Benchmark for Ni2VAl (Fm-3m)

### Debye temperature
| source | value | notes |
|---|---|---|
| experiment | 358 K | Heusler |
| r²SCAN | 451 K | calculated |

### Lattice constant a
| source | value | notes |
|---|---|---|
| experiment | 5.8 Å | - |
| GGA-PBEsol | 5.73 Å | calculated |
| r²SCAN | 5.748 Å | calculated |

### Band gap
| source | value | notes |
|---|---|---|
| experiment | 0 eV | Heusler, a metal, no gap |
| MVS | 0.00 eV | calculated |
| LDA | 0.00 eV | calculated |
| SCAN+rVV10 | 0.00 eV | calculated |
| r²SCAN | 0.00 eV | calculated |
| PBEsol+DMFT | 0.00 eV | calculated |
| GGA-PBE | 0.00 eV | calculated |
| r²SCAN+SOC | 0.00 eV | calculated |
| PBEsol+SOC | 0.00 eV | calculated |
| LDA (VWN) | 0.00 eV | calculated |
| HSE12s | 0.00 eV | calculated |
| HSE | 0.00 eV | calculated |
| r²SCAN+rVV10 | 0.00 eV | calculated |
| GGA-PBEsol | 0.00 eV | calculated |
| optB88-vdW | 0.00 eV | calculated |